DFT (PBEsol) gives Ca4N2ClI [R-3m] ((11-20) biaxial strain, ε∥ = +2.4%, ε⊥ = 0) (remark: without LO-TO splitting) a highest zone-center phonon of 467 cm-1.
DFT (r2SCAN) gives cubic perovskite NbBaO3 [Pm-3m] (remark: without LO-TO splitting) a highest zone-center phonon of 523 cm-1.
Stillinger-Weber (force field) predicts that Zn8SeTe7 [P3m1] (remark: without LO-TO splitting) has a highest zone-center phonon of 303 cm-1.
AM05 predicts that TaPd [P4/mmm] (remark: without LO-TO splitting) has a highest zone-center phonon of 188 cm-1.
DFT (PBEsol) gives AuBa2P [R3m] (remark: without LO-TO splitting) a highest zone-center phonon of 202 cm-1.
PET-MAD-S 1.6 (machine-learned potential) gives BiK2CsF6 [R3] (at the lattice parameters of CsRb2BiF6) (remark: without LO-TO splitting) a highest zone-center phonon of 400 cm-1.
PET-OMAD-S (machine-learned potential) gives RhIr2V [P4/mmm] (-1% (110) biaxial strain) (remark: without LO-TO splitting) a highest zone-center phonon of 240 cm-1.
DFT (r2SCAN) gives BaRhSbO6 [P312] (remark: without LO-TO splitting) a highest zone-center phonon of 654 cm-1.
DFT (r2SCAN) gives Cu2PtHf [P4/mmm] (remark: without LO-TO splitting) a highest zone-center phonon of 186 cm-1.
DFT (r2SCAN) gives NaCsGe2F6 [Pm] (remark: without LO-TO splitting) a highest zone-center phonon of 569 cm-1.
PET-MAD-S 1.6 (machine-learned potential) gives LaCsTeSe [R3m] (remark: without LO-TO splitting) a highest zone-center phonon of 143 cm-1.
HISS predicts that Cu4AuZr [F-43m] (+1.6% (111) biaxial strain) (remark: without LO-TO splitting) has a highest zone-center phonon of 312 cm-1.
DFT (PBEsol) gives Cu2Cd2Ca3As4 [P-3m1] (-1.5% (11-20) biaxial strain) (remark: without LO-TO splitting) a highest zone-center phonon of 245 cm-1.
DFT (PBEsol) predicts that YCa2S3 [P-3m1] (uniaxial strain ε = -1.5% along [0001]) (remark: without LO-TO splitting) has a highest zone-center phonon of 309 cm-1.
hybrid DFT (HSE06) gives HgZnCdSe3 [Cc] (-2% uniaxial strain along [010]) (remark: without LO-TO splitting) a highest zone-center phonon of 208 cm-1.
optB88-vdW predicts that Ru2NiAl3 [P-3m1] (at 7.5 GPa) (remark: without LO-TO splitting) has a highest zone-center phonon of 365 cm-1.
DFT (PBEsol) predicts that ZnLi4N2 [R-3m] (remark: without LO-TO splitting) has a highest zone-center phonon of 708 cm-1.
DFT (PBEsol) predicts that Cd3Be2S3Te2 [R3m] (remark: without LO-TO splitting) has a highest zone-center phonon of 582 cm-1.
DFT (PBEsol) gives GaB2P3 [P3m1] (-1.6% (0001) biaxial strain) (remark: without LO-TO splitting) a highest zone-center phonon of 749 cm-1.
PET-MAD-S 1.6 (machine-learned potential) gives PtHfGe [P63mc] (remark: without LO-TO splitting) a highest zone-center phonon of 215 cm-1.
WC predicts that CdBe3Te4 [P-43m] (remark: without LO-TO splitting) has a highest zone-center phonon of 478 cm-1.
DFT (PBEsol) predicts that GaZnPtRh [Pmmm] (remark: without LO-TO splitting) has a highest zone-center phonon of 231 cm-1.
PET-OMAD-S (machine-learned potential) predicts that Cs3KTe2 [P-4m2] (remark: without LO-TO splitting) has a highest zone-center phonon of 89 cm-1.
PET-MAD-S 1.6 (machine-learned potential) predicts that ZnCdMg4Se6 [P2/m] (remark: without LO-TO splitting) has a highest zone-center phonon of 324 cm-1.
AM05 gives lithium oxide [Fm-3m] (+1.6% (110) biaxial strain) (remark: without LO-TO splitting) a highest zone-center phonon of 521 cm-1. Experiment gives unstrained Li2O (antifluorite, Fm-3m) a highest zone-centre phonon of 520 cm⁻¹ (powder, Raman spectroscopy).
hybrid DFT (HSE06) gives Be5Se2Te3 [I-4m2] (remark: without LO-TO splitting) a highest zone-center phonon of 572 cm-1.
DFT (PBEsol) gives HgRb2O2 [I4/mmm] (remark: without LO-TO splitting) a highest zone-center phonon of 614 cm-1.
r2SCAN+rVV10 gives tin(II) telluride [Pnma] (-1% (100) biaxial strain) (remark: without LO-TO splitting) a highest zone-center phonon of 146 cm-1.
r2SCAN+D3(BJ) predicts that Ga2MgSiN4 [I-42m] (at 9 GPa) (remark: without LO-TO splitting) has a highest zone-center phonon of 857 cm-1.
DFT (r2SCAN) gives CuInSTe [I212121] (remark: without LO-TO splitting) a highest zone-center phonon of 274 cm-1.
DFT (PBEsol) gives CoSr2BaSi2O8 [P-3m1] (remark: without LO-TO splitting) a highest zone-center phonon of 992 cm-1.
GFN1-xTB (tight binding) predicts that silicon carbide [Cmmm] (at 9 GPa) (remark: without LO-TO splitting) has a highest zone-center phonon of 1341 cm-1. As measured, SiC (3-layer polytype, F-43m) at ambient pressure has a highest zone-centre phonon of 795 cm⁻¹ (Raman).